According to r²SCAN+rVV10, TeO3 in P2_1/m has a D_calc of 5.83 g cm⁻³, an energy above the lowest-energy combination of other phases of 35 meV per atom and a cohesive energy of 3.73 eV atom⁻¹. As measured, TeO3 (R-3c) has a density of 5.08 g/cm³ (288 to 298 K).

At the hybrid DFT (HSE06) level, AgB3O5 in P-62c shows a calculated lowest direct bandgap of 4.35 eV.

According to DFT (r2SCAN), SrSc3HfInCON in Cmcm has a cohesive energy of 5.75 eV atom⁻¹ and a DOS at the Fermi level of 0.401 per eV per atom.

At the DFT (r2SCAN) level, Ca3Ge2S2 in R-3m shows a D_calc of 3.40 g cm⁻³, an energy above the lowest-energy combination of other phases of 16 meV per atom and a cohesive energy of 4.48 eV atom⁻¹.

At the r²SCAN+U level, MgMnHfO4(001) surface in P4_122 shows a surface energy of 1.4 J/m^2.

According to DFT (r2SCAN), H_i in K3Pd8Hg in P6_3/mmc has a binding energy of an extra hydrogen atom to the host lattice of 0.68 eV, an effective volume of one added hydrogen atom of 5.8 Å3 and a net cell magnetic moment change ΔM for one added H atom of 0.00 Bohr magnetons.

According to DFT (r2SCAN), SrCu9Si4 in I4/mcm has an average volume per atom of 13 Å3/atom. Experimentally, it has a volume of 13.78 Å³/atom (diffraction).

At the DFT (r2SCAN) level, LiSi2N3 in Cmc2_1 shows a D_calc of 3.00 g cm⁻³ and a cohesive energy of 5.54 eV atom⁻¹.